Computed values

| Compound | Symmetry | System | Functional | Remark | Work function [eV] | experiment |
|---|---|---|---|---|---|---|
| AgNiSn2 | P-3m1 | (10-10) surface, 10.8 Å film | DFT (PBE) | - | 4.25 | - |
| WS₂ | - | In-for-W substitution in a sheet, substituted fraction x = 1/12 | DFT (PBE) | - | 5.42 | - |
| ScPdZnAl(110) slab | F4̄3m, #216 | 6.8 Å thin film | DFT (PBE) | - | 3.98 | - |
| FeNiB₂(010) slab | Pmn2₁, #31 | 5.1 Å thin film | DFT (PBE) | - | 4.13 | - |
| rutile VO₂(100) slab | P4₂/mnm, #136 | 11.3 Å thin film | DFT (PBE) | - | 5.73 | VO2 (P21/c): work function = 4.81 eV |
| hexagonal MoSi₂(0001) slab | - | 11.0 Å thin film | DFT (PBE) | - | 4.23 | MoSi2 (I4/mmm): work function = 4.5 eV (approximate mid-value of reported values) |
| Zr₃NbC₄(112̄0) slab | R3̄m, #166 | 8.2 Å thin film | DFT-LDA | - | 3.44 | - |
| Pd | Fm-3m | (001) surface, 7.8 Å film | revPBE | - | 4.93 | Pd (Fm-3m): work function = 5 eV (polycrystal, outgassed and annealed at high temperature in high vacuum) |
| Mg₃Zn₂O₅(100) slab | C2/m, #12 | 12.9 Å thin film | TPSS | - | 4.93 | - |
| BSb | Fmm2, #42 | freestanding sheet, 2L | DFT-LDA | doubtful: the cell's symmetry or starting geometry may have kept it from a lower structure | 4.57 | - |
| α-Co(101̄0) slab | P6₃/mmc, #194 | 12.8 Å thin film | DFT (PBEsol) | - | 4.87 | Co (P63/mmc): work function = 4.8 eV (photoemission spectroscopy) |
| PdSe₂(111) slab | Pa3̄, #205 | 11.0 Å thin film | DFT (PBE) | - | 5.40 | PdSe2 (puckered pentagonal layered, Pbca): work function = 4.88 eV (film, 20 layers, Kelvin probe force microscopy) |